Simulation summary

crystal	space group	case	theory	remark	result	experiment
VW2NbS8	Pmm2	neutral V-on-W antisite (site 2 of 2), 24-atom cell	DFT-LDA	-	electronic DOS in a window of about ±0.4 eV centered on the Fermi energy 0.508 states/eV per atom; total magnetic moment per cell 0.001 Bohr magnetons; max. atomic spin moment m_s 0.000 Bohr magnetons	-
tetragonal Cu2SrSb2	P4/nmm	neutral v_{Cu} (4-fold site), 30-atom host supercell	optB88-vdW	-	electronic DOS in a window of about ±0.4 eV centered on the Fermi energy 0.315 states/eV per atom	-
low cristobalite (silicon(IV) oxide)	-	(001) surface, 5.3 Å thick film	PW91	-	E_vac − E_CBM 4.85 eV	SiO2 (amorphous): electron affinity 0.9 eV (300 K, approximate)
orthorhombic ordered Si0.5Ge0.5	Imm2	(010) surface, 7.9 Å thick hydrogen-passivated film	HSE06@PBE	-	calculated direct band gap 1.802 eV	-
Co (cobalt metal)	-	(111)-cut slab, ca. 14 Å thick	LDA (VWN)	-	electronic DOS in a window of about ±0.2 eV centered on the Fermi energy 1.151 states/eV per atom; spin polarization around the Fermi energy -71.72 %; max. atomic spin moment m_s 1.746 Bohr magnetons	-
orthorhombic Zn2ZrNb	Cmm2	-	DFT (PBE)	-	electronic DOS in a window of about ±0.4 eV centered on the Fermi energy 0.711 states/eV per atom	-
graphite (carbon)	P6_3/mmc	Li_{C} (site 1 of 2), x_Li = 3.57%	DFT (r2SCAN)	-	calculated energy gap between occupied and unoccupied states 0.000 eV	-
rhombohedral AlGaO3	R-3	(0001) surface, 17.7 Å thick film	HSE06@PBE	-	calculated direct band gap 5.602 eV	AlGaO3 (alloy, R-3c): band gap 6.45 eV (film, XPS energy-loss onset)
rhombohedral BiSbSeTe2	R3m	-	PET-OMAD-S+D3(BJ) (machine-learned potential)	-	bulk modulus 49 GPa	-
Mg2CdZnS4	P3m1	(11-20) surface, 8.1 Å film	RPBE	-	ionization potential (IP) 6.06 eV	-
Ge6Si	C2/m	Ga substituting for Si, 16.7% Ga	BLYP	-	calculated energy gap between occupied and unoccupied states 0.000 eV	-
rhombohedral CuMn	R-3m	(10-10) surface, 5.6 Å thick film	DFT (PBEsol)	doubtful	surface energy per unit area 2.56 J/m2	-
Ga3AlSb4	Cm	(010) surface, 8.7 Å film	DFT (PBEsol)	-	average nearest-neighbor distance 2.645 angstrom; film thickness (nucleus to nucleus) 7.182 angstrom; closest atom–atom distance 2.628 angstrom	-
orthorhombic PtK2S2	Immm	(010) surface, 13.7 Å thick film	RPBE	-	E_vac − E_CBM 3.25 eV	-
NiAs-type MgTe	P63/mmc	(10-10) surface, 14.7 Å film	DFT (PBE)	-	average nearest-neighbor distance 2.946 angstrom; film thickness (nucleus to nucleus) 13.55 angstrom; closest atom–atom distance 2.908 angstrom	-
orthorhombic Cu2SrAs2	Fmmm	-	SevenNet-l3i5 (machine-learned potential)	-	cell volume per atom 19.3 Å3/atom	-
monoclinic ordered Sc0.5In0.25Al0.25N	P2/m	Mn_{Sc} (site 1 of 2), at a (001) biaxial strain of -0.5% (ordered structure's axes), site fraction 1/8	hybrid DFT (HSE06)	doubtful	calculated largest spacing between adjacent energy levels near the Fermi level 1.481 eV	-
SnGeSe2	Pmc21	-	SCAN	-	directionally averaged hole effective mass (harmonic mean) 0.384 m₀	-
Si3N4 (trisilicon tetranitride)	-	(0001)-cut slab, thickness ~7 Å, P replacing the outermost N atoms	DFT-LDA	-	ionization potential (IP) 6.03 eV	-
trigonal SnTiS3Se	P3m1	Sb_{S} (site 1 of 3), +1.6% (0001) epitaxial strain, dopant fraction 1/12	r2SCAN+rVV10	-	calculated energy gap between occupied and unoccupied states 0.000 eV	-
rhombohedral ordered CuIn0.5Al0.5O2	R-3m	(11-20) surface, 7.7 Å thick film	SevenNet-0 (machine-learned potential)	-	surface energy per unit area 0.60 J/m2	-
WSi2	Fmmm	-	DFT (PBEsol)	-	lattice parameter along the a axis 4.531 angstrom; b 4.532 angstrom; cell parameter along the c axis 7.819 angstrom; crystal density 9.929 g/cm³; average nearest-neighbor distance 2.595 angstrom; average distance between W and its 10 nearest neighbours 2.610 angstrom	WSi2 (tetragonal, I4/mmm): density 9.87 g/cm³ (theoretical density)
MgZn5O6	P3m1	P substituting for O (site 2 of 6), 1 in 18	DFT-LDA	doubtful: it includes the strain energy of another functional's geometry	energy of substitution 5.61 eV	-
B2 FeCo	Pm-3m	-	DFT (PBE)	-	electronic DOS in a window of about ±0.2 eV centered on the Fermi energy 0.652 states/eV per atom; avg. Fermi velocity v_F 3.660 10⁵ m/s; spin polarization around the Fermi energy -54.93 %; max. atomic spin moment m_s 2.830 Bohr magnetons	ordered moment 2.9 μB (for Fe, ordered alloy, neutron diffraction and magnetometer)
AuAg	Pmmn	(010) surface, 12.1 Å film	PBE+D3(BJ)	-	electronic DOS in a window of about ±0.2 eV centered on the Fermi energy 0.320 states/eV per atom	-
HfWTe8	P422	(100) surface, 13.0 Å film	DFT (PBEsol)	-	average nearest-neighbor distance 2.829 angstrom; film thickness (nucleus to nucleus) 10.56 angstrom; closest atom–atom distance 2.794 angstrom	-
tetragonal ordered Hf0.25Zr0.5Ti0.25O2	I-4	neutral Hf_{i}, 24-atom supercell, referenced to the pure elements	MACE-MPA-0 (machine-learned potential)	-	defect formation energy 1.73 eV	-
B1 germanium carbide	-	(001) surface, 6.5 Å thick film	revPBE	doubtful: it includes the strain energy of another functional's geometry	surface energy per unit area 0.49 J/m2	-
anatase-type zirconium(IV) oxide	I4_1/amd	-	HSEsol	-	calculated largest spacing between adjacent energy levels near the Fermi level 5.477 eV; calculated energy gap between occupied and unoccupied states 5.477 eV	ZrO2 (phase not stated): band gap 5.8 eV
orthorhombic Sn6W2Mo	C222	-	DFT (r2SCAN)	-	average distance between W and its 10 nearest neighbours 2.963 angstrom	-
hexagonal NbZrN2	P-6m2	(11-20) surface, 6.1 Å thick film	DFT (PBE)	-	WF 3.74 eV	-
tetragonal In4CuAg	I422	(100) surface, 13.8 Å thick film	vdW-DF2	-	WF 3.94 eV	-